Calculations on spinel magnesium indium oxide (Fd-3m, no. 227) with PBEsol yield a heat of formation of -1.9 eV atom⁻¹. Calculations on monoclinic ZnV2Te4 (C2/m, no. 12) with r2SCAN yield a volumetric mass density of 6.462 g/cc, a mean nearest-neighbour (NN) spacing of 2.736 Å, a unit cell dimension a of 14.47 Å, a length of lattice vector b of 4.024 Å, a unit-cell edge length c of 6.731 Å and a conventional unit cell angle β of 117.3 degrees. With LDA, we obtain for orthorhombic NiCuIn (Imma, no. 74) (lattice fixed to that of NiAuIn) a magnetization M of 0.0 Bohr magnetons per atom. With PBEsol, we obtain for trigonal PbCdSnSe3 (P3m1, no. 156) (lattice fixed to that of PbCdSnS3) (remark: without LO-TO splitting) a top zone-centre optical mode of 183 cm⁻¹. With PBEsol, we obtain for V2MoRu (Fm-3m) a K_0 of 265 GPa. Calculations on monoclinic ordered K0.5Na0.5CuTe0.25Se0.75 (Cm, no. 8) with r2SCAN+D3(BJ) yield a calculated electronic band gap of 0.5 eV. Calculations on trigonal LaAg2InO4 (P-3m1, no. 164) with r2SCAN yield a V/N of 17 Å³ per atom. With rVV10, we obtain for monoclinic MgCd2Cl6 (C2/m, no. 12) a K_0 of 25 GPa. Calculations on orthorhombic Ag2CdPbS2Se2 (Fmm2, no. 42) with r2SCAN yield a unit cell dimension a of 8.318 Å, a length of lattice vector b of 8.535 Å, a unit-cell edge length c of 12.17 Å, a volumetric mass density of 5.822 g/cc, a mean nearest-neighbour (NN) spacing of 2.564 Å and a shortest Pb–X distance (X in the first shell) of 2.572 Å. With PBEsol+SOC, we obtain for orthorhombic FePd2Pt (Fmmm, no. 69) a DOS near E_F (about ±0.4 eV) of 1.034 states/eV per atom, a max. atomic spin moment m_s of 3.189 μB and a maximum on-site orbital magnetic moment (absolute value) of 0.084 μB. Calculations on hexagonal Ti6Al2As (P-62m, no. 189) with r2SCAN yield a resistivity ρ at 300 K of 37 μΩ-cm. With r2SCAN+SOC, we obtain for Nb3W2Al (P4/mmm) (on the lattice of V3W2Al) a DOS near E_F (about ±0.2 eV) of 0.533 states/eV per atom. With PBEsol, we obtain for Y2AuO2 (I4/mmm) a DOS near E_F (about ±0.2 eV) of 0.188 states/eV per atom, an isotropic shear modulus μ (Hill approximation) of 36.61 GPa, an E_Hill of 97.18 GPa, a c11 of 169.0 GPa, a c12 of 78.12 GPa and a c13 of 52.82 GPa. With PBEsol, we obtain for tetragonal InCuAsO4 (I-4, no. 82) a frequency of the lowest Γ-point optical mode (negative values denote imaginary frequencies) of 52.06 cm⁻¹. Calculations on monoclinic ordered Cu2CdSi0.5Ge0.5S4 (Pm, no. 6) with SevenNet-l3i5 (machine-learned potential) yield a heat of formation of -0.5 eV atom⁻¹. Calculations on tetragonal Al2BP3 (I-4m2, no. 119) with r2SCAN yield a frequency of the lowest Γ-point optical mode (negative values denote imaginary frequencies) of 135.7 cm⁻¹, an average lattice thermal conductivity at 300 K of 50.32 W/m-K, a κ_L perpendicular to c at 300 K of 54.40 W/m-K and a direction-averaged lattice contribution to the thermal conductivity at 300 K with every element isotopically pure of 50.76 W/m-K. With LDA, we obtain for V3S3SeTe2 (Cm) (remark: doubtful: it includes the strain energy of another functional's geometry) a heat of formation of -0.7 eV atom⁻¹. With r2SCAN+D3(BJ), we obtain for monoclinic La2ScSbTe6 (Cm, no. 8) a m_e* of 0.71 m₀. As measured, AgInS2 (I-42d) has a volume of 24.16 Å³/atom (diffraction). Calculations on chalcopyrite AgInS2 (I-42d) with SevenNet-0 (machine-learned potential) yield a V/N of 25 Å³ per atom. When Ag3AuSe2 (fischesserite, I4132) is measured, the density is 9.05 g/cm³ (calculated from X-ray cell). With r2SCAN, we obtain for Ag3AuSe2 (R32) a unit cell dimension a of 7.377 Å, a unit-cell edge length c of 8.517 Å, a volumetric mass density of 8.421 g/cc, a mean nearest-neighbour (NN) spacing of 2.641 Å and an average distance between Se and its 7 nearest neighbours of 2.769 Å. Calculations on tetragonal In2GeS (I-42d, no. 122) with revPBE0 yield a calculated direct gap E_g,dir of 1.182 eV. With PBEsol, we obtain for tetragonal CaPdGa2Sn (I4mm, no. 107) a heat of formation of -0.6 eV atom⁻¹. With PBEsol, we obtain for VNi3Se4 (P-43m) (remark: without LO-TO splitting) a top zone-centre optical mode of 348 cm⁻¹. Calculations on cubic trimanganese silicide (Pm-3n, no. 223) with PBEsol yield a magnetization M of 0.4 Bohr magnetons per atom.